## BiNa2CsBr6 (No. 146), -2.4% biaxial strain in the (0001) plane
r2SCAN meta-GGA results
volume: 34.6 Å³/atom

## CaS3 (No. 41), -1.5% biaxial strain in the (001) plane
GAM results
volume: 23.3 Å³/atom

## MoMgO4 (No. 63)
SCAN results
volume: 12.8 Å³/atom
lab value: MoMgO4 (C2/m): volume 13.23 Å³/atom (293 K, diffraction)

## Eu2BiSb2 (Immm)
MACE-MPA-0 (machine-learned potential) results
volume: 32.0 Å³/atom

## LaH2Br (R-3m), at 3 GPa
rVV10 results
volume: 17.6 Å³/atom

## Sr4Te3 (R-3m), -1% uniaxial strain along [11-20]
PET-MAD-S 1.6 (machine-learned potential) results
volume: 41.7 Å³/atom

## ZnRbAs (No. 194)
GAM results
volume: 30.9 Å³/atom

## WTl2O4 (No. 121)
MACE-MPA-0 (machine-learned potential) results
volume: 28.5 Å³/atom